Computed values

trigonal GaGe2InTe5 (No. 156); rev-vdW-DF2; N(E) within ~0.2 eV of E_F 0.360 states/eV per atom
cubic strontium fluoride (No. 225), +2% isotropic strain within the (110) plane; rSCAN; elastic strain energy 4.157 meV/atom; average of the two in-plane principal stresses (tension taken as positive) 2.448 GPa
tetragonal Ge2Hf3 (No. 127); optB88-vdW (remark: doubtful: it includes the strain energy of another functional's geometry); ΔE_f -0.65 eV/atom
monoclinic O6Si2Ti (No. 5), at 7.5 GPa; rigid-ion Morse (force field); volume 12.0 Å³/atom
tetragonal mercurous chloride (HgCl) (No. 139), -1% isotropic strain within the (100) plane; r²SCAN+D3(BJ); c-axis lattice parameter 10.93 Å; mass per unit volume 7.207 g/cm3; average nearest-neighbour interatomic distance 2.448 Å; distance from mercury to the closest atom in its first coordination shell 2.448 Å; longest Hg bond length in the first coordination shell 2.565 Å; lattice strain Δd/d_0 of the (100) planes 1.832 %; vs observed: unstrained HgCl (calomel, tetragonal, I4/mmm): a = 4.45, c = 10.89 Å; unstrained HgCl (tetragonal, I4/mmm): density = 7.15 g/cm³ (293 K)
hexagonal GeRu (No. 194), initial structure: wurtzite; GGA-PBE (remark: doubtful: it includes the strain energy of another functional's geometry); total energy with respect to the P213 structure 501.4 meV/atom
PdCrO2 (C2/m), -2.25% biaxial strain in the (010) plane; GGA-PBE; lattice parameter a 4.891 Å; b lattice parameter 3.037 Å; c-axis lattice parameter 6.178 Å; mass per unit volume 7.128 g/cm3; average nearest-neighbour interatomic distance 1.962 Å; distance from palladium to the closest atom in its first coordination shell 1.987 Å
AuCu3O2 (R-3m); GGA-PBEsol; mass per unit volume 8.460 g/cm3; average nearest-neighbour interatomic distance 1.869 Å
monoclinic MgSe2Zn (No. 8), -0.8% isotropic strain within the (100) plane; r²SCAN; volume 24.3 Å³/atom
cubic Ce2NiO6Zr (No. 225); HSE; magnetization M 0.40 Bohr magnetons per atom
tetragonal Au2Sc (No. 139); PET-OMAD-S (machine-learned potential); volume 17.8 Å³/atom
O4PbSn3, 2D slab, +2.4% uniaxial strain along the shortest lattice vector; GGA-PBE (remark: doubtful); valence band maximum below the vacuum level 4.63 eV
MgAgAs-type AuLuSn, ε_[001] = +1.6%, uniaxial; GGA-PBE; volume 24.6 Å³/atom; vs observed: unstrained AuLuSn (F-43m): volume = 23.58 Å³/atom (diffraction)
rhombohedral Cd5F5LiO3 (No. 160), -0.5% isotropic strain within the (0001) plane; GGA-PBEsol; volume 14.8 Å³/atom
trigonal C2PbSi2Sn (No. 156), +1.5% isotropic strain within the (0001) plane; rev-vdW-DF2; lattice strain Δd/d_0 of the (0001) planes -0.303 %
monoclinic AlO7ScSi2 (No. 5); MACE-MPA-0 (machine-learned potential); Hill shear modulus 73.67 GPa; modulus of elasticity (Hill average) 192.7 GPa; ν (Hill average) 0.308; speed of sound (longitudinal, polycrystalline) 8.870 km/s; polycrystalline transverse sound velocity 4.676 km/s; θ_D from the mean sound velocity 705.1 K
cubic FeS8V4 (No. 216); SevenNet-0 (machine-learned potential) (remark: without LO-TO splitting); highest optical phonon frequency at Γ 365 1/cm
β-sodium disulfide, ε_[0001] = +0.5%, uniaxial; PBE+D4; elastic strain energy 0.082 meV/atom; σ (uniaxial, tension positive) 0.242 GPa
SiGe (P63/mmc); GGA-PBEsol; bulk modulus 85 GPa
Sr2ScNbO6 (P4/mmm); GGA-PBEsol; volume 13.1 Å³/atom
SrCaRu2O6 (I-42m); HSE; calculated band-gap energy 0.00 eV
tetragonal hafnium oxide (HfO2) (No. 137), -1% isotropic strain within the (001) plane; GGA-PBE; lattice parameter a 3.553 Å; c-axis lattice parameter 5.252 Å; mass per unit volume 10.54 g/cm3; average nearest-neighbour interatomic distance 2.054 Å; distance from hafnium to the closest atom in its first coordination shell 2.054 Å; longest Hf bond length in the first coordination shell 2.054 Å; vs observed: unstrained HfO2 (phase not stated): density = 10.108 g/cm³ (X-ray diffraction)
orthorhombic SRO (SrRuO3) (No. 74), +3% isotropic strain within the (001) plane; CHGNet 0.3.0 (machine-learned potential); elastic strain energy 11.86 meV/atom; average of the two in-plane principal stresses (tension taken as positive) 5.044 GPa
Ag2GaAlO4 (P-6m2), -1.6% biaxial strain in the (10-10) plane; PET-OMat-S (machine-learned potential); volume 11.7 Å³/atom
InGaSeTe (P4/mbm); GGA-PBEsol (remark: doubtful: it includes the strain energy of another functional's geometry); energy difference ΔE with respect to the Fmmm ordered configuration -7.021 meV/atom
Nb6InSn (Pm-3); GGA-PBEsol; ΔE_f -0.12 eV/atom
Zr3HfO8 (Amm2), +1.5% biaxial strain in the (001) plane; GGA-PBEsol; calculated band-gap energy 3.76 eV
trigonal Ge3Si (No. 156); GFN1-xTB (tight binding); wavenumber of the lowest-lying optical phonon at the Brillouin zone centre (negative if imaginary) 46.31 1/cm
monoclinic silver(II) oxide, +0.8% isotropic strain within the (001) plane; WC (remark: doubtful); elastic strain energy 0.478 meV/atom; average of the two in-plane principal stresses (tension taken as positive) 0.686 GPa
orthorhombic Ag4AlO6V (No. 22), ε_[010] = +3%, uniaxial; GGA-PBE; calculated band-gap energy 0.17 eV
L11 PdPt; r²SCAN; volume 15.1 Å³/atom
rhombohedral AgMn4O8 (No. 166), ε_[11-20] = +2.4%, uniaxial; GGA-PBEsol; volume 12.2 Å³/atom